| Formula | Symmetry | System | lab value | Theory | Volume [Å³ per atom] |
|---|---|---|---|---|---|
| Mn2Rh4NiPd | Cmmm | - | - | PET-OMat-S (machine-learned potential) | 14 |
| Au5In | P-62m, No. 189 | - | - | OFR2 | 18 |
| Ba2HgSbBi | Cmc21, No. 36 | +0.75% equibiaxial strain in (001) | - | PBEsol | 37 |
| VF4 | P21/c | spins alternating (001) planes | VF4 (P21/c): volume 12.83 Å³/atom (diffraction) | vdW-DF-cx | 13 |
| Hg2Pt2Ga | P4/mbm, No. 127 | - | - | PET-OMat-S (machine-learned potential) | 19 |
| Hf2TaNbCr8 | P-4m2 | - | - | PBEsol | 14 |
| BaRu2SiP | I4mm, No. 107 | uniaxial strain ∥ [001]: -2% | - | r2SCAN | 20 |
| Ni5PbSi | P4/mmm | - | - | r2SCAN | 13 |
| Pb4SnS5 | R-3m, No. 166 | - | - | r2SCAN | 26 |
| defect chalcopyrite HgIn2Se4 | - | - | volume 28.00 Å³/atom (diffraction) | SevenNet-0+D3(BJ) (machine-learned potential) | 28 |
| demicheleite-(Cl) (BiSCl) | - | - | volume 25.33 Å³/atom (diffraction) | rev-vdW-DF2 | 26 |
| Cu2BiMnSe4 | I-42m, No. 121 | - | - | PBEsol | 24 |